Crystal; Symmetry; System; Theory; Remark; Result; experiment
Ta; Im-3m; at 3 GPa; DFT (PBEsol); -; "dimensionless electron–phonon coupling λ_el-ph 0.924; average distance an electron travels between collisions at 300 K 3.857 nm"; Ta (Im-3m) at ambient pressure: electron–phonon coupling constant 0.7 (empirical, from tunnelling and Tc data)
B2 YCu; -; -; DFT (PBEsol); doubtful; dimensionless electron–phonon coupling λ_el-ph 0.378; -
rock-salt LaTe; Fm-3m; -; DFT (r2SCAN); -; "dimensionless electron–phonon coupling λ_el-ph 0.499; average distance an electron travels between collisions at 300 K 4.884 nm"; -
AuZn; Pm-3m; lattice parameters set to CuZn values; DFT (r2SCAN); -; "dimensionless electron–phonon coupling λ_el-ph 0.254; average distance an electron travels between collisions at 300 K 27.76 nm"; -
Re; Fm-3m; -; DFT (r2SCAN); -; "dimensionless electron–phonon coupling λ_el-ph 0.892; average distance an electron travels between collisions at 300 K 4.104 nm"; Re (P63/mmc): electron–phonon coupling constant 0.46 (by McMillan's formula, McMillan formula from Tc and Debye temperature)
C15 CaPd₂; -; -; DFT (r2SCAN); doubtful; "dimensionless electron–phonon coupling λ_el-ph 0.288; average distance an electron travels between collisions at 300 K 8.563 nm"; -
CsCl-type LiAg; -; -; DFT (PBEsol); -; "dimensionless electron–phonon coupling λ_el-ph 0.396; average distance an electron travels between collisions at 300 K 14.29 nm"; -
fcc aluminum; -; at p = 3 GPa; DFT (r2SCAN); -; "dimensionless electron–phonon coupling λ_el-ph 0.338; average distance an electron travels between collisions at 300 K 31.11 nm"; Al (Fm-3m) at ambient pressure: electron–phonon coupling constant 0.38 (by McMillan's formula, inverted McMillan formula from Tc and the Debye temperature)
body-centered cubic strontium; -; -; DFT (PBEsol); -; "dimensionless electron–phonon coupling λ_el-ph 0.181; average distance an electron travels between collisions at 300 K 27.26 nm"; -
Zr; Fm-3m; -; DFT (r2SCAN); -; "dimensionless electron–phonon coupling λ_el-ph 1.306; average distance an electron travels between collisions at 300 K 1.929 nm"; Zr (hcp, P63/mmc): electron–phonon coupling constant 0.41
CrB-type niobium monoboride; -; uniaxial strain ε = +1% along [010]; DFT (r2SCAN); -; "dimensionless electron–phonon coupling λ_el-ph 0.260; average distance an electron travels between collisions at 300 K 15.48 nm"; -
B2 YMg; Pm-3m; -; DFT (r2SCAN); -; "dimensionless electron–phonon coupling λ_el-ph 0.388; average distance an electron travels between collisions at 300 K 4.066 nm"; -
rock salt zirconium nitride; -; at p = 5 GPa; DFT (PBEsol); -; "dimensionless electron–phonon coupling λ_el-ph 0.666; average distance an electron travels between collisions at 300 K 6.517 nm"; ZrN (Fm-3m) at ambient pressure: electron–phonon coupling constant 0.67
rock-salt SnAs; Fm-3m; at 3 GPa; DFT (PBEsol); doubtful; dimensionless electron–phonon coupling λ_el-ph 0.402; SnAs (Fm-3m) at ambient pressure: electron–phonon coupling constant 0.66 (single crystal, by McMillan's formula, inverted McMillan equation from Tc and calorimetric Debye temperature)
TiMo₃; P2/m; lattice parameters set to WMo₃ values; DFT (PBEsol); -; "dimensionless electron–phonon coupling λ_el-ph 0.455; average distance an electron travels between collisions at 300 K 7.858 nm"; -
rock salt zirconium carbide; Fm-3m; at p = 4 GPa; DFT (r2SCAN); -; "dimensionless electron–phonon coupling λ_el-ph 0.181; average distance an electron travels between collisions at 300 K 22.80 nm"; -